Crystal, Symmetry, System, Theory, Remark, Result, experimental value
monoclinic HfSiO4, "P2, no. 3", -, HSEsol, -, calculated E_g 6.37 eV, HfSiO4 (amorphous): band gap = 6.0 eV
rhombohedral Zr2Ni8AgGa, "R3m, no. 160", (0001) plane strained biaxially by -3%, SevenNet-l3i5 (machine-learned potential), -, energy difference ΔE with respect to the unstrained lattice 22.87 meV/atom; mean in-plane normal stress in the tension-positive convention -9.674 GPa, -
TiMo2Ni9, R3m, +1% uniaxial strain along [0001], PET-OMat-S (machine-learned potential), -, energy difference ΔE with respect to the unstrained lattice 0.935 meV/atom; uniaxial tensile stress (negative in compression) 2.560 GPa, -
SnSe2O6, P21/c, -, PBE0+D3(BJ)-ATM, -, calculated E_g 5.24 eV, -
tetragonal WReO6, "P4/mmm, no. 123", "+3% [001] uniaxial strain, lateral dimensions fixed", PET-OMAD-S (machine-learned potential), -, energy difference ΔE with respect to the unstrained lattice 21.34 meV/atom; uniaxial tensile stress (negative in compression) 16.11 GPa, -
hexagonal Ge2Sb2Te5, "P-3m1, no. 164", uniaxially strained by +2% along [1-100], rev-vdW-DF2, -, average lateral strain -0.587 %, -
monoclinic CdZnGa4O8, "C2/m, no. 12", (001) plane strained biaxially by +1%, SevenNet-0 (machine-learned potential), -, energy difference ΔE with respect to the unstrained lattice 2.034 meV/atom; mean in-plane normal stress in the tension-positive convention 2.850 GPa, -
monoclinic TaSbO5, "P2/m, no. 10", (001) plane strained biaxially by +2.4%, AM05, doubtful: the gap is so narrow that the bands may be crossed or inverted, calculated E_g 0.14 eV, -
PtSnWS6, P3m1, -, rev-vdW-DF2, -, heat of formation -0.49 eV per atom, -
MoSe2, -, "2D sheet, biaxially strained in plane by -1%", GFN1-xTB (tight binding), -, energy difference ΔE with respect to the unstrained lattice 1.944 meV/atom; average in-plane stress (tensile positive) -0.962 N/m, -
hexagonal CaMg9Co2, "P6/mmm, no. 191", -, PBEsol, -, density of states within about 0.4 eV of the Fermi energy 0.710 states/eV per atom, -
tetragonal RbH2PO4, -, -, r2SCAN, -, calculated direct band gap 6.230 eV, -
rhombohedral Cd5S2SeTe2, "R3m, no. 160", uniaxially strained by -0.75% along [0001], Stillinger-Weber (force field), -, mean atomic volume 28.7 Å³ per atom, -
LaZrNO2, Pmma, -, MACE-MPA-0+D3(BJ) (machine-learned potential), -, heat of formation -2.79 eV per atom, -
trigonal ZrNb4AlN6, "P3m1, no. 156", -, PBEsol, -, calculated density 7.633 g/cm3; mean distance to the closest neighbouring atom 2.151 Å; cell length a 3.063 Å; c lattice constant 15.37 Å; average Al-site bond length (6 nearest neighbors) 2.087 Å, -
rutile SnO2, -, (110) plane strained biaxially by -2%, AM05, -, energy difference ΔE with respect to the unstrained lattice 17.46 meV/atom; mean in-plane normal stress in the tension-positive convention -11.52 GPa, -
cubic MgF2, "Pa-3, no. 205", at p = 5 GPa, r2SCAN, doubtful, directional harmonic mean hole mass ⟨1/m_h*⟩⁻¹ 2.951 m₀, -
orthorhombic InOBr, "Pmmn, no. 59", uniaxially strained by +3% along [010], vdW-DF-cx, -, calculated direct band gap 1.971 eV, -
hexagonal ordered W0.5Mo0.5N, "P-6m2, no. 187", "12% unlike-species pairs, P-6m2 ordering", PBE, -, density of states within about 0.4 eV of the Fermi energy 0.464 states/eV per atom, -
PdAs2, Pa-3, -, HSE06, -, calculated E_g 0.00 eV, -
tetragonal BaPdO2, "P4/mmm, no. 123", -, PBEsol, -, avg. Fermi velocity v_F 2.745 10⁵ m/s; polycrystalline shear modulus in the Voigt-Reuss-Hill approximation 59.76 GPa; modulus of elasticity (Hill average) 152.7 GPa; stiffness matrix element C11 254.6 GPa; stiffness matrix element C12 102.0 GPa; stiffness matrix element C13 58.17 GPa, -
CsSnBrI2 perovskite, "P4/mmm, no. 123", -, PET-OMAD-S (machine-learned potential), -, mean atomic volume 43.2 Å³ per atom, -
trigonal ordered Mg0.5Zn0.5O, "P3m1, no. 156", -, PBE, doubtful: it includes the strain energy of another functional's geometry, total-energy difference E − E_C2/m -41.44 meV/atom, -
monoclinic Pb3HfTi2O9, "Pm, no. 6", -, MACE-MPA-0 (machine-learned potential), -, mean atomic volume 14.4 Å³ per atom, -
MgSnSiO5, Amm2, +2.4% uniaxial strain along [001], r2SCAN, -, conduction-band effective mass 0.37 m₀, -
hexagonal BSb, "P-6m2, no. 187", -, rev-vdW-DF2, -, stiffness matrix element C44 5.75 GPa, -
rhombohedral CdCr3Mn4O12, "R-3, no. 148", -, r2SCAN, -, highest spin magnetic moment among all atomic sites 3.760 μB, -
Mo, -, -, PBEsol, -, mean atomic volume 15.3 Å³ per atom, volume = 15.59 Å³/atom (diffraction)
orthorhombic LiMg14Ti, "Amm2, no. 38", -, revPBE, -, calculated E_g 0.00 eV, -
CdHgZn2S4, P3m1, at 8 GPa, GW (G0W0 from PBE), -, calculated direct band gap 1.508 eV, -
triclinic SnSiGe2O8, "P-1, no. 2", (001) plane strained biaxially by +0.5%, PBEsol, -, calculated E_g 1.17 eV, -
monoclinic PbZn2SeTe2, "Cm, no. 8", -, MACE-MPA-0 (machine-learned potential), -, mean atomic volume 32.0 Å³ per atom, -